Relaxed structures from a DFT study of Co on Zn's site in ZnS (F-43m)

They can include metastable forms and reference structures, such as a clean host or a free molecule. Learned potentials proposed many of the starting structures, and made any amorphous part.

A periodic cell (CoS27Zn26, charge +1, net moment 4 μB), relaxed in HSE06:
54
Lattice="-8.0852 0 8.0852 0 8.0852 8.0852 -8.0852 8.0852 0" pbc="T T T"
Zn -2.711 2.711 0.03
Zn -5.373 5.384 0.034
Zn -2.717 0.041 2.714
Zn -5.39 2.71 2.699
Zn -0.031 2.715 2.712
Zn -8.052 5.384 2.711
Zn -2.692 5.385 2.695
Zn -5.373 8.062 2.71
S -4.042 4.045 4.045
S -6.737 6.74 4.049
S -9.423 9.427 4.053
Zn -5.368 0.041 5.37
Zn -8.056 2.713 5.371
Zn -2.694 2.708 5.386
Zn -10.775 5.401 5.397
Zn -5.395 5.386 5.39
Zn -0.034 5.383 5.373
Zn -8.081 8.09 5.406
Zn -2.708 8.065 5.377
Zn -5.392 10.775 5.395
S -6.751 4.039 6.749
S -9.434 6.739 6.736
S -4.051 6.738 6.734
S -12.114 9.431 6.744
S -6.734 9.434 6.737
S -9.424 12.122 6.746
Zn -2.713 5.384 8.05
Zn -5.375 2.713 8.054
Zn -8.084 5.419 8.085
Zn -10.767 8.09 8.088
Zn -5.403 8.089 8.081
Zn -8.085 10.768 8.085
Co -8.082 16.151 8.089
S -9.419 4.041 9.42
S -12.116 6.737 9.436
S -6.735 6.741 9.438
S -14.858 9.377 9.396
S -9.435 9.434 9.434
S -4.056 9.43 9.429
S -12.122 12.124 9.435
S -6.745 12.123 9.426
S -9.412 14.865 9.408
Zn -5.396 5.401 10.772
Zn -8.091 8.092 10.766
Zn -10.776 10.773 10.778
S -9.433 6.739 12.123
S -12.128 9.427 12.129
S -6.742 9.427 12.119
S -14.818 12.125 12.132
S -9.436 12.127 12.125
S -12.127 14.818 12.127
S -12.13 12.126 14.824
S -14.844 14.865 14.848
S -9.39 9.373 14.867

A periodic cell (CoS27Zn26, net moment 3 μB), relaxed in HSE06:
54
Lattice="-8.0852 0 8.0852 0 8.0852 8.0852 -8.0852 8.0852 0" pbc="T T T"
Zn -2.694 0.005 2.694
Zn -5.39 2.7 2.695
Zn -8.086 5.395 2.696
S -4.042 4.042 4.043
S -6.736 6.737 4.042
S -9.432 9.432 4.042
Zn -5.391 0.005 5.391
Zn -8.087 2.696 5.395
Zn -2.695 2.701 5.39
Zn -10.78 5.394 5.39
Zn -5.391 5.396 5.39
Zn -8.085 8.091 5.389
S -6.737 4.04 6.738
S -9.432 6.737 6.738
S -4.04 6.737 6.738
S -12.128 9.431 6.738
S -6.737 9.431 6.739
S -9.432 12.128 6.738
Zn -10.775 2.696 8.083
Zn -5.394 2.697 8.086
Zn -13.474 5.395 8.084
Zn -8.085 5.395 8.085
Zn -2.696 5.396 8.086
Zn -10.781 8.091 8.085
Zn -5.389 8.09 8.085
Zn -8.085 10.786 8.085
Co -8.083 16.157 8.088
S -9.432 4.04 9.434
S -12.128 6.737 9.434
S -6.737 6.736 9.434
S -14.833 9.422 9.422
S -9.432 9.431 9.433
S -4.041 9.432 9.434
S -12.128 12.125 9.432
S -6.737 12.128 9.434
S -9.427 14.826 9.428
Zn -8.084 2.697 10.776
Zn -10.779 5.396 10.78
Zn -5.39 5.394 10.78
Zn -13.478 8.094 10.777
Zn -8.085 8.09 10.781
Zn -10.781 10.785 10.781
S -9.432 6.737 12.13
S -12.127 9.43 12.129
S -6.737 9.432 12.13
S -14.823 12.125 12.128
S -9.43 12.124 12.13
S -12.127 14.823 12.129
Zn -8.084 5.396 13.475
Zn -10.776 8.094 13.479
Zn -13.474 10.785 13.475
S -9.419 9.419 14.837
S -12.126 12.124 14.825
S -14.827 14.826 14.829

A periodic cell (CoS27Zn26, charge -1, net moment 2 μB), relaxed in HSE06:
54
Lattice="-8.0852 0 8.0852 0 8.0852 8.0852 -8.0852 8.0852 0" pbc="T T T"
S -4.039 4.032 4.045
S -6.731 6.723 4.045
S -9.432 9.426 4.04
Zn -5.395 5.383 5.4
Zn -8.081 8.085 5.379
Zn -10.774 10.777 5.397
S -6.736 4.019 6.742
S -9.43 6.731 6.74
S -4.037 6.723 6.738
S -12.13 9.426 6.738
S -6.736 9.429 6.74
S -9.432 12.132 6.738
Co -8.115 0.126 8.057
Zn -8.085 5.374 8.085
Zn -10.791 8.084 8.089
Zn -5.378 8.085 8.083
Zn -13.488 10.754 8.124
Zn -8.084 10.798 8.086
Zn -10.74 13.515 8.122
S -9.428 4.018 9.435
S -12.126 6.724 9.439
S -6.737 6.731 9.432
S -14.808 9.406 9.448
S -9.43 9.429 9.434
S -4.036 9.424 9.438
S -12.121 12.131 9.428
S -6.733 12.129 9.438
S -9.386 14.858 9.398
Zn -8.112 13.514 10.746
Zn -10.744 16.134 10.749
Zn -10.771 5.383 10.775
Zn -13.483 8.098 10.773
Zn -8.088 8.085 10.792
Zn -16.131 10.754 10.768
Zn -10.786 10.791 10.787
Zn -5.393 10.776 10.777
Zn -13.467 13.472 10.788
S -9.432 6.722 12.132
S -12.129 9.429 12.126
S -6.732 9.424 12.133
S -14.827 12.131 12.135
S -9.427 12.135 12.12
S -12.127 14.83 12.129
Zn -10.781 8.093 13.475
Zn -13.469 10.79 13.47
Zn -8.112 10.768 13.477
Zn -16.133 13.515 13.515
Zn -10.787 13.473 13.468
Zn -13.507 16.134 13.511
S -9.474 9.444 14.78
S -12.136 12.135 14.828
S -14.857 14.859 14.87
Zn -10.778 10.768 16.143
Zn -13.51 13.514 16.143

A periodic cell (CoS27Zn26, charge +3), relaxed in HSE06 with forces of up to 0.13 eV/Å left:
54
Lattice="-8.0852 0 8.0852 0 8.0852 8.0852 -8.0852 8.0852 0" pbc="T T T"
Zn -2.738 2.736 0.098
Zn -5.333 5.354 0.068
Zn -5.396 2.738 2.693
Zn -0.094 2.738 2.737
Zn -2.702 5.401 2.703
Zn -5.348 8.015 2.737
Zn -2.752 0.092 2.751
Zn -8.021 5.353 2.751
S -4.041 4.049 4.042
S -6.749 6.75 4.055
S -9.433 9.421 4.067
Zn -5.333 0.095 5.335
Zn -0.068 5.354 5.334
Zn -7.987 2.735 5.351
Zn -2.692 2.738 5.391
Zn -10.761 5.398 5.408
Zn -5.385 5.399 5.378
Zn -2.739 8.01 5.351
Zn -8.084 8.091 5.429
Zn -5.4 10.764 5.402
S -9.436 6.736 6.732
S -4.061 6.747 6.749
S -12.099 9.422 6.738
S -6.738 9.438 6.739
S -6.749 4.059 6.753
S -9.413 12.137 6.758
Zn -5.348 2.737 7.988
Zn -2.751 5.355 8.015
Zn -8.086 5.44 8.086
Zn -10.739 8.09 8.087
Zn -5.431 8.092 8.084
Zn -8.085 10.757 8.086
Co -8.078 16.093 8.09
S -14.989 9.281 9.262
S -9.343 14.954 9.336
S -9.42 4.055 9.421
S -6.73 6.735 9.437
S -12.111 6.75 9.424
S -9.433 9.438 9.434
S -4.069 9.422 9.436
S -12.137 12.111 9.436
S -6.756 12.139 9.414
Zn -8.086 8.09 10.738
Zn -5.407 5.4 10.762
Zn -10.768 10.767 10.77
S -9.422 6.752 12.114
S -12.124 9.437 12.128
S -6.738 9.419 12.103
S -14.815 12.112 12.12
S -9.436 12.109 12.141
S -12.127 14.811 12.13
S -12.116 12.111 14.818
S -14.913 14.952 14.916
S -9.258 9.269 15.003

A periodic cell (CoS27Zn26, charge +3), relaxed in HSE06:
54
Lattice="-8.0852 0 8.0852 0 8.0852 8.0852 -8.0852 8.0852 0" pbc="T T T"
Zn -2.695 2.695 0.003
Zn -2.702 0.017 2.706
Zn -5.389 2.708 2.691
Zn -0.017 2.694 2.697
Zn -8.081 5.398 2.7
Zn -5.39 8.076 2.696
S -4.038 4.043 4.047
S -6.735 6.733 4.058
S -9.435 9.433 4.053
Zn -5.381 0.013 5.378
Zn -2.698 2.707 5.394
Zn -5.389 5.392 5.391
Zn -8.089 8.092 5.389
S -6.741 4.037 6.742
S -9.431 6.734 6.74
S -4.044 6.743 6.745
S -12.126 9.428 6.74
S -6.737 9.435 6.743
S -9.427 12.133 6.742
Zn -5.39 2.696 8.066
Zn -13.471 5.396 8.087
Zn -8.085 5.401 8.082
Zn -2.7 5.398 8.07
Zn -10.775 8.092 8.077
Zn -5.399 8.094 8.086
Zn -8.087 10.786 8.081
Co -8.08 16.148 8.084
S -9.425 4.037 9.432
S -12.119 6.737 9.436
S -6.735 6.733 9.438
S -14.839 9.406 9.421
S -9.432 9.435 9.44
S -4.042 9.43 9.438
S -12.128 12.124 9.434
S -6.738 12.131 9.44
S -9.417 14.844 9.429
Zn -10.78 5.393 10.773
Zn -5.394 5.393 10.778
Zn -8.081 8.094 10.768
Zn -10.781 10.783 10.776
S -9.426 6.738 12.124
S -12.129 9.43 12.131
S -6.733 9.432 12.128
S -14.826 12.123 12.127
S -9.428 12.125 12.133
S -12.127 14.816 12.127
Zn -8.095 5.397 13.467
Zn -10.781 8.085 13.468
Zn -13.48 10.784 13.469
Zn -8.082 10.778 13.472
Zn -10.78 13.478 13.47
S -9.412 9.406 14.847
S -12.125 12.123 14.828
S -14.826 14.839 14.837

A periodic cell (CoS27Zn26, charge -3), relaxed in HSE06:
54
Lattice="-8.0852 0 8.0852 0 8.0852 8.0852 -8.0852 8.0852 0" pbc="T T T"
S -4.052 4.038 4.034
S -6.745 6.728 4.015
S -9.444 9.426 4.022
Zn -8.09 8.081 5.349
Zn -5.414 5.402 5.394
Zn -10.782 10.772 5.389
S -6.743 4.01 6.727
S -9.438 6.73 6.734
S -4.033 6.727 6.73
S -12.15 9.426 6.727
S -6.746 9.426 6.729
S -9.443 12.133 6.728
Zn -8.096 5.346 8.077
Zn -10.822 8.081 8.081
Zn -5.367 8.084 8.073
Zn -8.094 10.807 8.078
Co -8.096 16.134 8.075
Zn -13.562 10.697 8.174
Zn -10.719 13.54 8.152
S -14.966 9.294 9.29
S -9.347 14.912 9.329
S -9.445 4.008 9.429
S -12.157 6.728 9.426
S -6.75 6.731 9.42
S -9.443 9.426 9.426
S -4.035 9.427 9.429
S -12.143 12.119 9.415
S -6.745 12.136 9.427
Zn -13.565 8.185 10.692
Zn -16.082 10.695 10.695
Zn -8.174 13.542 10.702
Zn -10.721 16.094 10.706
Zn -10.777 5.402 10.757
Zn -8.099 8.083 10.805
Zn -10.811 10.795 10.798
Zn -5.41 10.772 10.762
Zn -13.474 13.456 10.783
S -9.442 6.727 12.138
S -12.135 9.41 12.121
S -6.744 9.427 12.135
S -14.84 12.12 12.113
S -9.431 12.12 12.127
S -12.137 14.819 12.12
Zn -13.46 10.795 13.444
Zn -10.707 8.182 13.549
Zn -8.197 10.695 13.546
Zn -16.103 13.541 13.537
Zn -10.8 13.454 13.457
Zn -13.553 16.094 13.533
S -12.13 12.12 14.826
S -14.927 14.912 14.91
S -9.305 9.29 14.952
Zn -10.711 10.696 16.06
Zn -13.555 13.541 16.083

A periodic cell (CoS27Zn26, charge -3, net moment 2 μB), relaxed in HSE06 with forces of up to 0.16 eV/Å left:
54
Lattice="-8.0852 0 8.0852 0 8.0852 8.0852 -8.0852 8.0852 0" pbc="T T T"
Zn -2.698 5.359 2.683
Zn -5.39 8.07 2.697
S -4.053 4.012 4.036
S -6.742 6.707 4.036
S -9.438 9.414 4.037
Zn -5.407 5.361 5.391
Zn -8.088 8.067 5.377
Zn -2.717 8.07 5.37
Zn -10.784 10.765 5.391
Zn -5.398 10.78 5.382
S -6.749 4.001 6.736
S -9.44 6.719 6.734
S -4.052 6.707 6.729
S -12.136 9.413 6.735
S -6.749 9.418 6.731
S -9.441 12.122 6.732
Co -8.086 0.187 8.051
Zn -8.096 5.365 8.078
Zn -10.796 8.067 8.086
Zn -5.396 8.069 8.07
Zn -13.488 10.751 8.111
Zn -8.094 10.781 8.079
Zn -10.744 13.513 8.108
S -9.438 3.999 9.423
S -12.137 6.704 9.43
S -6.75 6.718 9.422
S -9.441 9.418 9.425
S -4.051 9.413 9.423
S -12.124 12.133 9.418
S -6.747 12.124 9.428
S -9.39 14.872 9.377
S -14.788 9.406 9.467
Zn -8.125 13.513 10.729
Zn -10.756 16.135 10.74
Zn -5.395 5.383 10.776
Zn -8.103 8.067 10.777
Zn -16.146 10.749 10.767
Zn -10.79 10.782 10.773
Zn -5.408 10.763 10.766
S -9.444 6.706 12.122
S -12.137 9.431 12.118
S -6.751 9.412 12.12
S -14.836 12.13 12.131
S -9.436 12.133 12.107
S -12.137 14.826 12.12
Zn -8.124 10.756 13.466
Zn -16.148 13.509 13.511
Zn -10.793 13.468 13.461
Zn -13.517 16.134 13.5
S -9.491 9.419 14.762
S -12.148 12.132 14.819
S -14.879 14.868 14.867
Zn -10.788 10.753 16.132
Zn -13.526 13.508 16.133

A periodic cell (CoS27Zn26, charge -2, net moment 1 μB), relaxed in HSE06 with forces of up to 0.85 eV/Å left:
54
Lattice="-8.0852 0 8.0852 0 8.0852 8.0852 -8.0852 8.0852 0" pbc="T T T"
S -4.052 4.029 4.029
S -6.754 6.71 4.022
S -9.441 9.419 4.019
Zn -5.413 5.379 5.387
Zn -8.091 8.079 5.36
Zn -10.793 10.753 5.379
S -6.745 4.021 6.737
S -9.441 6.733 6.729
S -4.05 6.703 6.736
S -12.15 9.417 6.733
S -6.747 9.42 6.734
S -9.454 12.116 6.717
Co -8.086 0.253 8.083
Zn -8.103 5.365 8.074
Zn -10.809 8.076 8.083
Zn -5.378 8.078 8.075
Zn -13.535 10.732 8.129
Zn -8.098 10.796 8.073
Zn -10.727 13.518 8.132
S -9.441 4.013 9.427
S -12.152 6.711 9.419
S -6.749 6.723 9.418
S -14.825 9.38 9.433
S -9.438 9.422 9.425
S -4.038 9.423 9.42
S -12.132 12.124 9.414
S -6.74 12.114 9.431
S -9.369 14.89 9.353
Zn -16.127 10.733 10.722
Zn -8.151 13.514 10.709
Zn -10.74 16.11 10.718
Zn -10.783 5.383 10.756
Zn -13.503 8.1 10.757
Zn -8.098 8.074 10.789
Zn -10.802 10.787 10.786
Zn -5.406 10.752 10.768
Zn -13.477 13.455 10.779
S -9.436 6.706 12.125
S -12.127 9.423 12.13
S -6.755 9.418 12.131
S -14.839 12.123 12.126
S -9.431 12.111 12.12
S -12.134 14.809 12.124
Zn -10.765 8.092 13.493
Zn -8.149 10.725 13.527
Zn -13.47 10.786 13.456
Zn -10.796 13.441 13.461
Zn -16.124 13.518 13.528
Zn -13.538 16.111 13.516
S -9.431 9.353 14.819
S -12.138 12.113 14.826
S -14.906 14.892 14.886
Zn -10.729 10.721 16.101
Zn -13.55 13.516 16.105

A periodic cell (CoS27Zn26, charge +3, net moment 2 μB), relaxed in HSE06:
54
Lattice="-8.0852 0 8.0852 0 8.0852 8.0852 -8.0852 8.0852 0" pbc="T T T"
Zn -2.709 0.027 2.707
Zn -5.397 2.718 2.687
Zn -0.018 2.692 2.703
Zn -8.075 5.413 2.706
Zn -5.378 8.081 2.706
S -4.041 4.034 4.047
S -6.733 6.73 4.054
S -9.431 9.425 4.056
Zn -5.379 0.024 5.374
Zn -2.687 2.717 5.399
Zn -10.778 5.399 5.392
Zn -5.394 5.386 5.398
Zn -8.084 8.095 5.405
S -6.745 4.013 6.741
S -9.432 6.718 6.739
S -4.049 6.736 6.737
S -12.118 9.424 6.738
S -6.738 9.431 6.74
S -9.421 12.147 6.747
Zn -5.381 2.693 8.066
Zn -13.464 5.412 8.095
Zn -8.085 5.392 8.084
Zn -2.708 5.41 8.07
Zn -10.766 8.097 8.086
Zn -5.403 8.097 8.088
Zn -8.081 10.804 8.088
Zn -2.703 10.778 8.089
Co -8.085 16.16 8.085
S -9.427 4.017 9.426
S -12.115 6.73 9.435
S -6.741 6.721 9.432
S -14.831 9.394 9.425
S -9.428 9.43 9.432
S -4.049 9.427 9.432
S -12.127 12.117 9.433
S -6.742 12.145 9.428
S -9.424 14.844 9.429
Zn -10.775 5.384 10.776
Zn -5.395 5.401 10.777
Zn -8.082 8.098 10.771
Zn -10.774 10.792 10.779
S -9.433 6.733 12.12
S -12.131 9.424 12.125
S -6.735 9.43 12.122
S -14.826 12.116 12.127
S -9.428 12.121 12.124
S -12.126 14.817 12.127
Zn -8.096 5.411 13.462
Zn -10.787 8.09 13.466
Zn -13.477 10.794 13.48
Zn -8.086 10.776 13.467
S -9.422 9.395 14.837
S -12.129 12.119 14.827
S -14.825 14.843 14.834

A periodic cell (CoS27Zn26, charge +3), relaxed in DD-RSH-CAM:
54
Lattice="-8.0852 0 8.0852 0 8.0852 8.0852 -8.0852 8.0852 0" pbc="T T T"
Zn -2.692 2.701 0.049
Zn -2.744 0.05 2.737
Zn -5.401 2.743 2.695
Zn -0.04 2.689 2.672
Zn -8.088 5.391 2.723
S -4.043 4.063 4.043
S -6.751 6.749 4.04
S -9.438 9.436 4.052
Zn -5.34 0.049 5.348
Zn -8.043 2.69 5.412
Zn -2.683 2.744 5.389
Zn -10.77 5.389 5.398
Zn -5.39 5.426 5.382
Zn -8.096 8.108 5.4
Zn -2.675 8.084 5.415
Zn -5.392 10.778 5.386
S -6.736 4.057 6.736
S -9.431 6.727 6.735
S -4.052 6.747 6.749
S -12.1 9.441 6.724
S -6.746 9.428 6.742
S -9.418 12.149 6.744
Zn -5.393 2.699 8.036
Zn -13.433 5.377 8.1
Zn -8.085 5.414 8.086
Zn -2.733 5.381 8.072
Zn -10.766 8.109 8.075
Zn -5.404 8.108 8.095
Zn -8.086 10.802 8.085
Co -8.09 16.035 8.082
S -14.932 9.343 9.283
S -9.434 4.058 9.437
S -12.116 6.748 9.423
S -6.737 6.727 9.437
S -9.424 9.428 9.429
S -4.068 9.44 9.446
S -12.139 12.088 9.434
S -6.752 12.147 9.428
S -9.45 14.871 9.423
Zn -10.78 5.426 10.789
Zn -5.399 5.388 10.772
Zn -13.495 8.085 10.756
Zn -8.074 8.107 10.77
Zn -10.778 10.778 10.785
S -9.417 6.749 12.133
S -12.128 9.399 12.128
S -6.731 9.435 12.119
S -14.828 12.089 12.11
S -9.426 12.086 12.148
S -12.127 14.784 12.128
Zn -8.08 5.396 13.453
S -12.114 12.089 14.82
S -14.794 14.872 14.844
S -9.327 9.353 14.968

A periodic cell (CoS27Zn26, charge +3, net moment 4 μB), relaxed in DD-RSH-CAM:
54
Lattice="-8.0852 0 8.0852 0 8.0852 8.0852 -8.0852 8.0852 0" pbc="T T T"
Zn -2.701 2.695 0.022
Zn -2.73 0.035 2.726
Zn -5.393 2.73 2.695
Zn -0.022 2.695 2.701
Zn -8.078 5.396 2.714
Zn -5.371 8.066 2.712
S -4.041 4.052 4.043
S -6.748 6.733 4.055
S -9.441 9.432 4.053
Zn -5.355 0.034 5.359
Zn -8.067 2.695 5.386
Zn -2.691 2.729 5.392
Zn -10.778 5.397 5.393
Zn -5.401 5.397 5.397
Zn -8.097 8.108 5.399
Zn -2.71 8.068 5.377
Zn -5.396 10.79 5.396
S -6.744 4.026 6.745
S -9.433 6.72 6.737
S -4.058 6.733 6.746
S -12.113 9.433 6.73
S -6.745 9.424 6.745
S -9.425 12.142 6.745
Zn -5.382 2.696 8.062
Zn -13.453 5.396 8.097
Zn -8.085 5.407 8.085
Zn -2.718 5.394 8.071
Zn -10.769 8.108 8.075
Zn -5.4 8.108 8.096
Zn -8.084 10.808 8.086
Co -8.081 16.127 8.089
S -9.425 4.027 9.426
S -12.112 6.731 9.424
S -6.736 6.721 9.433
S -14.844 9.367 9.408
S -9.423 9.424 9.426
S -4.057 9.435 9.441
S -12.131 12.109 9.431
S -6.743 12.143 9.427
S -9.428 14.871 9.423
Zn -10.768 5.399 10.773
Zn -5.392 5.396 10.778
Zn -8.072 8.108 10.772
Zn -10.775 10.789 10.775
S -9.421 6.735 12.117
S -12.127 9.425 12.129
S -6.729 9.433 12.119
S -14.824 12.109 12.124
S -9.432 12.108 12.132
S -12.126 14.803 12.127
Zn -8.095 5.395 13.456
S -12.123 12.107 14.827
S -14.827 14.871 14.832
S -9.405 9.365 14.854

A periodic cell (CoS27Zn26, charge +1, net moment 4 μB), relaxed in DD-RSH-CAM:
54
Lattice="-8.0852 0 8.0852 0 8.0852 8.0852 -8.0852 8.0852 0" pbc="T T T"
Zn -2.71 2.708 0.026
Zn -5.37 5.383 0.026
Zn -2.723 0.039 2.724
Zn -5.393 2.709 2.69
Zn -0.025 2.706 2.712
Zn -8.064 5.386 2.714
Zn -2.695 5.383 2.694
Zn -5.359 8.053 2.728
S -4.042 4.037 4.042
S -6.738 6.734 4.053
S -9.432 9.436 4.051
Zn -5.363 0.04 5.36
Zn -8.062 2.706 5.376
Zn -2.693 2.71 5.395
Zn -10.771 5.4 5.398
Zn -5.389 5.382 5.391
Zn -0.024 5.386 5.37
Zn -8.086 8.09 5.4
Zn -2.722 8.054 5.363
Zn -5.399 10.777 5.399
S -6.743 4.035 6.743
S -9.429 6.738 6.74
S -4.052 6.737 6.741
S -12.12 9.432 6.74
S -6.74 9.431 6.741
S -9.422 12.138 6.745
Zn -5.373 2.708 8.056
Zn -8.086 5.402 8.085
Zn -2.715 5.383 8.057
Zn -10.768 8.09 8.084
Zn -5.402 8.091 8.088
Zn -8.084 10.776 8.086
Co -8.082 16.162 8.088
S -9.425 4.033 9.43
S -12.118 6.737 9.432
S -6.74 6.735 9.43
S -14.834 9.37 9.416
S -9.428 9.431 9.432
S -4.047 9.434 9.432
S -12.129 12.127 9.435
S -6.746 12.139 9.427
S -9.418 14.876 9.414
Zn -5.398 5.402 10.773
Zn -8.082 8.09 10.769
Zn -10.771 10.778 10.771
S -9.43 6.736 12.118
S -12.125 9.443 12.13
S -6.739 9.438 12.121
S -14.82 12.126 12.128
S -9.434 12.125 12.129
S -12.127 14.815 12.13
S -9.415 9.37 14.844
S -12.126 12.126 14.819
S -14.837 14.875 14.842

A periodic cell (CoS27Zn26, charge +1, net moment 2 μB), relaxed in DD-RSH-CAM:
54
Lattice="-8.0852 0 8.0852 0 8.0852 8.0852 -8.0852 8.0852 0" pbc="T T T"
Zn -2.699 0.013 2.698
Zn -5.392 2.706 2.695
Zn -8.083 5.395 2.702
S -4.042 4.037 4.043
S -6.734 6.735 4.044
S -9.433 9.427 4.045
Zn -5.386 0.012 5.387
Zn -8.083 2.703 5.387
Zn -2.693 2.705 5.391
Zn -10.78 5.402 5.391
Zn -5.392 5.393 5.391
Zn -8.085 8.092 5.391
S -6.74 4.035 6.742
S -9.432 6.735 6.739
S -4.044 6.734 6.735
S -12.124 9.428 6.736
S -6.736 9.427 6.738
S -9.43 12.127 6.741
Zn -10.783 2.702 8.087
Zn -5.387 2.703 8.084
Zn -13.468 5.396 8.087
Zn -8.085 5.4 8.085
Zn -2.701 5.396 8.084
Zn -10.78 8.092 8.085
Zn -5.39 8.092 8.085
Zn -8.085 10.785 8.085
Co -8.083 16.161 8.087
S -9.429 4.036 9.429
S -12.124 6.734 9.436
S -6.737 6.736 9.433
S -14.826 9.427 9.431
S -9.433 9.427 9.433
S -4.045 9.428 9.435
S -12.129 12.122 9.435
S -6.739 12.126 9.43
S -9.435 14.817 9.437
Zn -8.087 2.704 10.784
Zn -10.778 5.392 10.78
Zn -5.39 5.401 10.78
Zn -13.473 8.093 10.782
Zn -8.086 8.092 10.78
Zn -10.78 10.785 10.78
S -9.435 6.735 12.127
S -12.127 9.429 12.129
S -6.735 9.427 12.126
S -14.819 12.123 12.126
S -9.435 12.123 12.13
S -12.127 14.821 12.128
Zn -8.086 5.395 13.469
Zn -10.781 8.094 13.475
Zn -13.474 10.786 13.476
S -9.426 9.426 14.828
S -12.124 12.123 14.822
S -14.82 14.817 14.82

A periodic cell (CoS27Zn26, net moment 3 μB), relaxed in DD-RSH-CAM with forces of up to 0.10 eV/Å left:
54
Lattice="-8.0852 0 8.0852 0 8.0852 8.0852 -8.0852 8.0852 0" pbc="T T T"
Zn -2.7 0.004 2.699
Zn -5.389 2.698 2.697
Zn -8.083 5.393 2.697
S -4.041 4.046 4.042
S -6.734 6.737 4.044
S -9.434 9.432 4.043
Zn -5.386 0.005 5.385
Zn -8.089 2.7 5.389
Zn -2.696 2.7 5.389
Zn -10.779 5.391 5.391
Zn -5.391 5.393 5.393
Zn -8.084 8.09 5.389
S -6.74 4.039 6.74
S -9.432 6.738 6.737
S -4.04 6.739 6.735
S -12.127 9.431 6.738
S -6.736 9.432 6.739
S -9.433 12.128 6.737
Zn -10.781 2.7 8.081
Zn -5.387 2.701 8.085
Zn -13.473 5.393 8.087
Zn -8.086 5.395 8.085
Zn -2.701 5.391 8.085
Zn -10.78 8.089 8.086
Zn -5.388 8.089 8.085
Zn -8.085 10.785 8.085
Co -8.081 16.157 8.089
S -9.43 4.037 9.431
S -12.127 6.737 9.436
S -6.737 6.738 9.433
S -14.818 9.443 9.436
S -9.431 9.433 9.434
S -4.04 9.434 9.432
S -12.126 12.125 9.436
S -6.736 12.126 9.435
S -9.446 14.811 9.445
Zn -8.084 2.701 10.783
Zn -10.776 5.394 10.778
Zn -5.39 5.394 10.78
Zn -13.477 8.091 10.778
Zn -8.086 8.089 10.782
Zn -10.78 10.782 10.782
S -9.434 6.738 12.132
S -12.129 9.427 12.126
S -6.739 9.433 12.13
S -14.819 12.126 12.129
S -9.43 12.128 12.125
S -12.126 14.818 12.13
Zn -8.085 5.39 13.47
Zn -10.779 8.095 13.476
Zn -13.473 10.782 13.475
S -9.432 9.436 14.824
S -12.13 12.128 14.825
S -14.81 14.811 14.809

A periodic cell (CoS27Zn26, charge -1, net moment 2 μB), relaxed in DD-RSH-CAM with forces of up to 0.11 eV/Å left:
54
Lattice="-8.0852 0 8.0852 0 8.0852 8.0852 -8.0852 8.0852 0" pbc="T T T"
S -4.038 4.034 4.045
S -6.732 6.721 4.044
S -9.435 9.427 4.041
Zn -5.393 5.382 5.399
Zn -8.081 8.084 5.378
Zn -10.774 10.776 5.398
S -6.734 4.023 6.742
S -9.429 6.733 6.74
S -4.036 6.72 6.74
S -12.129 9.425 6.737
S -6.74 9.428 6.743
S -9.433 12.135 6.736
Co -8.118 0.126 8.053
Zn -8.086 5.374 8.086
Zn -10.79 8.083 8.09
Zn -5.376 8.084 8.082
Zn -13.485 10.756 8.12
Zn -8.085 10.8 8.086
Zn -10.743 13.507 8.123
S -9.429 4.02 9.437
S -12.128 6.724 9.439
S -6.737 6.733 9.431
S -9.427 9.428 9.432
S -4.036 9.423 9.44
S -12.125 12.131 9.429
S -6.733 12.13 9.439
S -9.401 14.843 9.412
S -14.795 9.424 9.459
Zn -8.112 13.508 10.75
Zn -10.772 5.383 10.775
Zn -13.482 8.096 10.775
Zn -8.088 8.082 10.793
Zn -16.133 10.756 10.772
Zn -10.783 10.79 10.784
Zn -5.391 10.776 10.778
Zn -13.468 13.474 10.788
Zn -10.747 16.133 10.753
S -9.432 6.72 12.134
S -12.128 9.434 12.126
S -6.731 9.424 12.131
S -14.825 12.131 12.133
S -9.427 12.134 12.123
S -12.127 14.834 12.13
Zn -10.783 8.09 13.473
Zn -13.471 10.788 13.472
Zn -8.106 10.771 13.474
Zn -16.132 13.509 13.512
Zn -10.786 13.474 13.468
Zn -13.504 16.134 13.508
S -9.489 9.465 14.767
S -12.134 12.135 14.826
S -14.841 14.843 14.856
Zn -10.782 10.772 16.148
Zn -13.505 13.507 16.145

A periodic cell (CoS27Zn26, charge -3), relaxed in DD-RSH-CAM:
54
Lattice="-8.0852 0 8.0852 0 8.0852 8.0852 -8.0852 8.0852 0" pbc="T T T"
S -4.051 4.036 4.036
S -6.745 6.739 4.025
S -9.442 9.44 4.033
Zn -2.689 2.711 5.392
Zn -5.404 5.397 5.38
Zn -8.096 8.085 5.374
S -6.742 4.029 6.723
S -9.442 6.728 6.728
S -4.047 6.737 6.725
S -12.133 9.441 6.726
S -6.745 9.431 6.726
S -9.433 12.152 6.736
Zn -8.094 5.373 8.077
Zn -2.706 5.408 8.105
Zn -10.795 8.087 8.076
Zn -5.393 8.086 8.077
Zn -13.526 10.739 8.102
Zn -8.095 10.788 8.077
Co -8.101 16.005 8.076
S -9.445 4.03 9.43
S -12.14 6.737 9.428
S -6.745 6.729 9.428
S -14.888 9.372 9.362
S -9.443 9.431 9.43
S -4.056 9.439 9.429
S -12.15 12.101 9.416
S -6.755 12.15 9.418
S -9.487 14.815 9.467
Zn -13.519 8.129 10.735
Zn -16.148 10.736 10.725
Zn -10.786 5.396 10.772
Zn -5.399 5.374 10.774
Zn -8.093 8.085 10.783
Zn -2.708 8.089 10.774
Zn -10.797 10.778 10.784
Zn -5.413 10.797 10.762
Zn -8.126 13.494 10.769
S -9.444 6.737 12.13
S -12.137 9.411 12.12
S -6.743 9.44 12.121
S -14.843 12.102 12.106
S -9.431 12.103 12.134
S -12.137 14.813 12.12
Zn -8.061 5.411 13.471
Zn -10.755 8.128 13.503
Zn -5.397 8.09 13.466
Zn -8.126 10.736 13.511
Zn -13.476 10.779 13.457
Zn -10.79 13.459 13.467
S -12.124 12.102 14.825
S -14.788 14.82 14.776
S -9.386 9.373 14.874
Zn -10.749 10.738 16.135
Zn -13.485 13.494 16.134
